With r2SCAN+SOC, we obtain for holes in the valence band of ZnS (space group P3m1) a Seebeck coefficient S at T = 300 K and doping concentration 1e+18 cm⁻³ of 565 μV/K, a Seebeck coefficient S at T = 300 K and doping concentration 1e+19 cm⁻³ of 369 μV/K, a Seebeck coefficient S at T = 300 K and doping concentration 1e+20 cm⁻³ of 191 μV/K and a Seebeck coefficient S at T = 300 K and doping concentration 1e+21 cm⁻³ of 65 μV/K.

With r2SCAN+rVV10 with HSE06 band edges, we obtain for F-43m BAs(110) on Cmcm TlI(010) (remark: this method missed its lab check) an E_c(BAs) - E_c(TlI) of 0.88 eV.

Calculations on La6RuIr2Br3 (space group C2/m) with r2SCAN+rVV10 yield an electric field gradient V_zz at Ir of -20.2 ×10²¹ V/m² and an EFG asymmetry parameter η at the Ir site of 0.15.

Calculations on Cu2WO4 (space group P-1) with GW (G0W0@r2SCAN) yield a computed electronic band gap of 2.19 eV. As measured, Cu2WO4 (P1) has a band gap of 1.97 eV (powder, diffuse reflectance).

With r²SCAN, we obtain for Ti2MnIr2AuAl2 (space group P-4m2) an EFG asymmetry parameter η at the Au site of 0.00, an Au quadrupolar coupling constant C_Q (absolute value) of 56.3 MHz and a highest NQR transition frequency for Au of 28.2 MHz.

Calculations on Sr3YbRhO6 (space group R-3c) with r²SCAN yield an O 2p electron count per atom (filled states) of 5.1 and an O 2p-band center vs. VBM (occupied states) of -2.92 eV.

With r2SCAN with HSE06 band edges, we obtain for a W dopant on a Ta site in M'-YTaO4 (in the growth that favours it most) a formation energy E_f of the defect with charge +1 for a Fermi level at the top of the valence band of -3.55 eV, a formation energy E_f of the defect with charge 0 for a Fermi level at the top of the valence band of 0.42 eV, a formation energy E_f of the defect with charge -1 for a Fermi level at the top of the valence band of 5.22 eV, a formation energy E_f of the defect with charge -2 for a Fermi level at the top of the valence band of 11.18 eV and a formation energy E_f of the defect with charge -3 for a Fermi level at the top of the valence band of 16.27 eV.

With r2SCAN with HSE06 band edges, we obtain for the Zr vacancy in Ba4Zr3TiO12 (space group I4mm) (site 2a at 0 0 0.25) (remark: By its imaginary polar vibration the perfect crystal would distort at 0 K, and these numbers are for the undistorted form) a number of unpaired electrons (q = +4) of 2.

With r²SCAN, we obtain for Zr2TiIr2 (space group Immm) an electric field gradient V_zz at Ir of -14.7 ×10²¹ V/m², an EFG asymmetry parameter η at the Ir site of 0.31, an Ir quadrupolar coupling constant C_Q (absolute value) of 291 MHz and a highest NQR transition frequency for Ir of 148 MHz.

With r2SCAN with HSE06 band edges, we obtain for a Na dopant on a Ba site in post-aragonite BaCO3 (in the growth that favours it most) (remark: further charges may be stable) a formation energy with the Fermi level at midgap of -0.73 eV.

With r2SCAN+SOC, we obtain for LaSc2Fe (space group P4/mmm) a La orbital moment for magnetization along the c axis of 0.001 μ_B, a Fe orbital moment for magnetization along the c axis of 0.055 μ_B, a La orbital moment for magnetization along the a axis of -0.005 μ_B and a Fe orbital moment for magnetization along the a axis of 0.055 μ_B.

Calculations on single-layer BiOI supported on 1T-TaSe2 with r2SCAN+rVV10 with HSE06 band edges (remark: this method failed a lab check: a barrier's change between two contacts, against spectra) yield an electron barrier height of 0.10 eV and a hole barrier height of 1.843 eV.